| Crystal | Symmetry | Case | Theory | Volume [Å³ per atom] | measured |
|---|---|---|---|---|---|
| AlB2-type magnesium diboride | No. 191 | -0.8% uniaxial strain along [0001] | DFT (PBEsol) | 9.4 | unstrained MgB2 (P6/mmm): volume 9.68 Å³/atom (diffraction) |
| GaCuS2 | P3m1 | - | PET-OMAD-S (machine-learned potential) | 16.7 | GaCuS2 (I-42d): volume 18.72 Å³/atom (diffraction) |
| 2H-zinc sulphide | - | - | SevenNet-0 (machine-learned potential) | 20.3 | volume 19.81 Å³/atom (diffraction) |
| O3-NaRhO2 | R-3m | +2% biaxial strain in the (0001) plane | DFT (PBEsol) | 11.0 | unstrained NaRhO2 (R-3m): volume 10.75 Å³/atom (diffraction) |